At the PBEsol+DMFT level, Mn2Fe3Pt2Pd (space group Pmm2, #25) (remark: not the ground state) shows a maximum dynamically screened moment of a d shell in the paramagnetic state of 3.696 Bohr magnetons and a largest equal-time local magnetic moment of any d shell of 3.835 Bohr magnetons.
At the PET-MAD-S 1.6 (machine-learned potential) level, InSbF6 (space group C2/m, #12) shows a min. optical phonon freq. at Γ (imag. as negative) of -40.77 cm⁻¹.
At the r2SCAN+SOC level, ScPt2Hg (space group P4/mmm, #123) shows a calculated bandgap energy of 0.00 eV.
At the PBEsol level, trirutile MgTa2O6 shows a harmonic average of the effective mass of holes over crystal directions of 1.986 m₀.
According to r2SCAN+D3(BJ), V2W2S7Te (space group P3m1) has a mean atomic volume of 18.5 A^3/atom.
At the PET-OMat-S (machine-learned potential) level, Co2Ag2Sn3 (space group Amm2, #38) shows a formation energy per atom of 0.24 eV atom⁻¹.
According to HSE06, ZrSn (space group Cmcm, #63) has a mean atomic volume of 22.8 A^3/atom.
According to MACE-MPA-0 (machine-learned potential), CoPt3GeSi3 (space group Pm, #6) ((010) in-plane biaxial strain of -0.8%) has a strain energy of 1.323 meV per atom and a mean biaxial stress (tension positive) of -1.783 GPa.
At the HSE06+D3(BJ) level, C2Cl3N (space group P21/c, #14) (at 1.5 GPa) shows an electron band mass of 1.18 m₀.
According to r2SCANh, C6N6O3 (space group P21) (+2.25% biaxial strain in the (001) plane, other dimensions held) has a calculated bandgap energy of 3.65 eV.
According to HSE06, HfTi3SiC2 (space group Cmcm, #63) has a formation energy per atom of -0.90 eV atom⁻¹.
According to MACE-MPA-0 (machine-learned potential), CoNi3Se4 (space group P-43m, #215) has a bulk modulus of 39 GPa.
According to PBEsol, rutile VO2 has a near-Fermi-level density of states (DOS, window half-width ≈ 0.2 eV) of 0.503 states/eV per atom, a near-EF spin polarization of 82.88 % and a largest on-site spin moment of 1.015 Bohr magnetons.
According to GAM, Fe2NiPd (space group P4/nmm, #129) has a magnetic moment per atom of 1.69 Bohr magnetons per atom.
According to PBEsol, TaZnCd2In3 (space group C2/m) (on the lattice of VZnCd2In3) has a near-Fermi-level density of states (DOS, window half-width ≈ 0.2 eV) of 0.240 states/eV per atom.
According to r2SCAN, AuAlS2 (space group I-42d, #122) has a mean atomic volume of 21.0 A^3/atom.
At the r2SCAN level, In2Al2AsSb3 (space group Fmm2, #42) shows a harmonic average of the effective mass of holes over crystal directions of 0.132 m₀.
At the PBEsol level, ScCuO3 (space group Pbcm) shows a mean atomic volume of 10.5 A^3/atom.
At the PBEsol+DMFT level, ZnNi5 (space group P-62m, #189) shows a maximum dynamically screened moment of a d shell in the paramagnetic state of 0.252 Bohr magnetons, a largest equal-time local magnetic moment of any d shell of 1.012 Bohr magnetons and a ratio of the quasiparticle effective mass to the band mass of 2.109.
At the PET-OMAD-S (machine-learned potential) level, η-AuSn4 (space group Ccce, #68) shows a mean atomic volume of 24.8 A^3/atom. As measured, AuSn4 (Aea2) has a volume of 24.84 Å³/atom (diffraction).
According to RPA@r2SCAN, AgCu7 (space group P2/m, #10) (remark: doubtful: it includes the strain energy of another functional's geometry) has a formation energy per atom of 0.04 eV atom⁻¹.
At the r2SCAN-L level, L10 TiRh ((001) in-plane biaxial strain of +1%) shows a mean atomic volume of 15.0 A^3/atom. Experiment gives unstrained TiRh (P4/mmm) a volume of 14.95 Å³/atom (diffraction).
According to rev-vdW-DF2, SnBiSe3 (space group R-3, #148) (ε_biax = +1.6% in the (0001) plane, all other strains zero) has a strain energy of 3.889 meV per atom and a mean biaxial stress (tension positive) of 1.328 GPa.
At the r2SCANh level, NaLi3Au4Br8 (space group R-3m) (+1.2% biaxial strain in the (0001) plane) shows a calculated bandgap energy of 3.91 eV.
According to PBEsol, CsRbPtH4 (space group I-4m2) (-1% uniaxial strain along [100]) has a mean atomic volume of 21.8 A^3/atom.
At the PBEsol level, Sr2Se3 (space group P-1, #2) shows an electron band mass of 0.30 m₀.
According to WC, MnCo2Ni5 (space group Cmmm, #65) has a magnetic moment per atom of 1.12 Bohr magnetons per atom.
According to PET-OMAD-S (machine-learned potential), Mg2Cu3ZnS6 (space group P2/m) has a mean atomic volume of 15.6 A^3/atom.
According to r2SCAN, Sr2ReRhO6 (space group R-3, #148) has a mass density of 7.471 g/cm^3, a mean nearest-neighbour (NN) spacing of 2.078 Å, a cell length a of 5.657 Å, a cell parameter along the c axis of 13.48 Å and a mean distance between the rhenium site and the 6 closest atoms of 1.966 Å.
According to HSE12, ScSeF (space group P63mc) has a calculated lowest direct band-gap energy E_dir of 3.335 eV.
At the rev-vdW-DF2 level, NCl (space group Fm-3m, #225) shows a formation energy per atom of 2.14 eV atom⁻¹.
At the r2SCAN level, RhAsS (space group Pmn21, #31) shows a mean atomic volume of 16.8 A^3/atom.